Computed values

| crystal | space group | system | method | remark | calculated minimum vertical band gap [eV] | lab value |
|---|---|---|---|---|---|---|
| Cd3ZnSTe3 | R3m | (11-20) slab, 11.0 Å film | r²SCAN | - | 1.692 | - |
| InSbTe2 | R3m | (11-20) slab, 6.4 Å film | sX-LDA | doubtful: the gap is so narrow that the bands may be crossed or inverted | 0.124 | - |
| CdS | R3m | (11-20) slab, 8.2 Å film | HSE06 | - | 2.793 | bulk CdS (P63mc): band gap 2.42 eV |
| TeO3 | C2/m | sheet, 1 layer | r2SCAN+rVV10 | - | 3.757 | - |
| SrSeO4 | I41/a | (001) slab, 6.1 Å film | HSE03 | - | 5.537 | - |
| ScAl5N6 | P31m | (10-10) slab, 4.8 Å film | HSE06 | - | 3.428 | - |
| Sr2HfPbO6 | P21/c | (010) slab, 5.9 Å film | HISS | - | 4.249 | - |
| SrLa2SnO6 | P21/c | - | N12-SX | - | 3.529 | - |
| SrThCl6 | R-3 | (10-10) slab, 5.9 Å film | SOGGA | - | 4.259 | - |
| Ca2ZrO4 | Pbam | (010) slab, 14.7 Å film | HSEsol | - | 4.764 | - |
| MgZn2S3 | Imm2 | (010) slab, 17.4 Å film | LAK | - | 3.498 | - |
| Ba2Sr2P2O | I4/mmm | (100) slab, 9.6 Å film | r2SCAN+D4 | - | 0.924 | - |
| LaI3 | Cmcm | sheet, 2 layers | r2SCAN+D4 | - | 2.404 | - |
| In2GaAl2As5 | Imm2 | (010) slab, 4.1 Å film | LDA | - | 1.528 | - |
| Ba2SrSb2 | P-3m1 | - | r²SCAN | - | 1.005 | - |
| In2S3 | Cmc21 | sheet, 1 layer | HSE06+D3 | - | 2.964 | bulk In2S3 (β, I41/amd): smallest direct gap 2.03 eV (300 K, optical) |